First-principles data

Q: What does SevenNet-l3i5+D3(BJ) (machine-learned potential) give for AuSb3O6 (#10) (same cell size and shape as AuBi3O6)?
A: The shear modulus (Hill average) is 22.90 GPa, the Young's modulus (Hill average) is 60.81 GPa, the Poisson's ratio (Hill average) is 0.328, the longitudinal speed of sound in a polycrystal is 3.541 km/s, the transverse speed of sound in a polycrystal is 1.792 km/s and the elastic Debye temperature is 240.8 K.

Q: What does TM give for Ga2Ru3B2 (#65)?
A: The volume is 11.3 Å³/atom.

Task: estimate the PBEsol result for Cu4Pt5Ni (#123).
Answer: elastic constant C13 200.5 GPa, elastic constant C33 258.6 GPa, elastic constant C44 104.5 GPa, largest spin moment on one atom 0.832 μB, Poisson's ratio (Hill average) 0.351 and longitudinal speed of sound in a polycrystal 4.532 km/s

Q: What does r2SCAN give for Ru7Co (R-3m) (remark: doubtful)?
A: The formation energy is 0.39 eV/atom.

Task: estimate the HSE06 result for NiFeSi (#194) (remark: doubtful).
Answer: formation energy -0.35 eV/atom

Task: estimate the PBEsol result for Zn4RbAs3 (#123) (same cell size and shape as KZn4As3).
Answer: theoretical band gap 0.00 eV
When unstrained Zn4RbAs3 (P4/mmm) is measured, the band gap is 0.58 eV (polycrystal, Arrhenius fit of intrinsic resistivity above 595 K).

Q: What does PBEsol give for TaSrH7 (#11)?
A: The hole mass (harmonic mean over directions) is 0.848 m_e.

Task: estimate the PBEsol result for Rh2ZnPdBi8 (Pmmm).
Answer: density of states within about 0.4 eV of the Fermi level 0.404 states/eV per atom and energy relative to the I4/mmm order 3.704 meV/atom

Q: What does vdW-DF-cx give for CdZnHfMg (#8) (remark: doubtful: it includes the strain energy of another functional's geometry)?
A: The energy relative to the Pmmm order is -11.31 meV/atom.

Task: estimate the PBEsol result for Sn2Ag2SiGeSe8 (#5) ((010) plane strained biaxially by -3%).
Answer: density of states within about 0.4 eV of the Fermi level 0.361 states/eV per atom, energy relative to the unstrained cell 2.112 meV/atom and mean in-plane stress, positive in tension -0.430 GPa

Q: What does PBEsol give for HgZn2Cd2STe4 (P1)?
A: The volume is 29.6 Å³/atom.

Task: estimate the PBEsol result for Pb5SnS3TeSe2 (#8).
Answer: volume 27.4 Å³/atom

Task: estimate the r2SCAN result for In2CaGeO6 (#148) (ordered R-3 structure with 40% unlike-atom pairs).
Answer: lattice constant a 5.340 Å, lattice constant c 16.17 Å, density 5.470 g/cm³ and mean distance to the nearest neighbour 2.012 Å

Task: estimate the WC result for Zn4Co3 (#166) (remark: doubtful: the cells may differ in a second way, such as a distortion that only some of them made, so their differences needn't come from the stated change).
Answer: density of states within about 0.2 eV of the Fermi level 0.966 states/eV per atom

Q: What does PBEsol give for GaYO3 (#221)?
A: The electron effective mass is 0.48 m_e.

Q: What does r²SCAN0 give for ordered Zr0.75Ti0.25S2 (#166) (under 2 GPa)?
A: The theoretical smallest direct gap is 1.953 eV.